First-principles data

## Ag2CaGe2Y in P-3m1, #164
hybrid DFT (HSE06) results
calculated band gap: 0.00 eV

## HfNbRuZn in I4/mmm, #139, [001], [110] shear strain component = +3.38%
HISS results
calculated band gap: 0.00 eV

## ordered Cd0.25Zn0.75S in P-4m2, #115, fixed CdZn3Se4 cell
WC results
calculated band gap: 1.05 eV
measured: Cd0.25Zn0.75S (alloy, P63mc): band gap 3.2 eV (film, optical absorption)

## ordered CaTe0.2Se0.8 in Immm, #71
DFT (r2SCAN) results
calculated band gap: 2.18 eV

## ordered Mg0.5Hg0.5S in R-3m, #166, 6 GPa
DD-RSH-CAM results
calculated band gap: 2.36 eV

## Cu2HgSe2SiTe2 in C2, #5
HISS+SOC results
calculated band gap: 1.17 eV

## In5N4 in R-3m, #166
HSE06+D3(BJ) results
calculated band gap: 0.00 eV

## KNaSSe in P3m1, #156
MS2 results
calculated band gap: 1.04 eV

## TaNbP2 in Pmm2, +1.5% biaxial strain in the (010) plane, other dimensions held
hybrid DFT (HSE06) results
calculated band gap: 0.00 eV

## Au3Br6CsK2 in C2/m, #12
DD-RSH-CAM+SOC results
calculated band gap: 6.63 eV

## Al2NbPt in P4/mmm, #123, under uniaxial strain of -1.5% in the [001] direction
WC results
calculated band gap: 0.00 eV

## NiTe in R3m, #160, fixed PdTe cell
PBEsol+DMFT results
calculated band gap: 0.00 eV

## ScWB2 in Amm2
DFT (LDA) results
calculated band gap: 0.00 eV

## Au2Pt3 in R-3m, #166
BEEF-vdW results
calculated band gap: 0.00 eV

## Ni4Sn5Ge3 in P-43m, +2.4% uniaxial strain along [001], other dimensions held
DFT-PBEsol results
calculated band gap: 0.00 eV

## Sr2Ag6Al3Ga in P-6m2
hybrid DFT (HSE06) results
calculated band gap: 0.00 eV

## Sc2Ga3N5 in Imm2, on the lattice of Sc2Al3N5
DD-r2SCANH results
calculated band gap: 4.06 eV

## Rh2ScZr in P4/mmm, #123
PBEsol+DMFT results
calculated band gap: 0.00 eV

## AlIr6Zn3Zr2 in Immm, #71
DFT (r2SCAN) results
calculated band gap: 0.00 eV

## HfNO2Y in I212121, #24
DFT-PBEsol results
calculated band gap: 2.38 eV

## LiPtSiY in F-43m, #216
hybrid DFT (HSE06) results
calculated band gap: 1.29 eV

## 2H-CSi in P63mc, #186
DFT (r2SCAN) results
calculated band gap: 2.66 eV
measured: band gap 3.33 eV (2H)

## AgHS in Aem2
GW (G0W0 from PBEsol) results
calculated band gap: 3.13 eV

## Al2S2Se3Zn2 in P-3m1, #164
HSEsol results
calculated band gap: 1.18 eV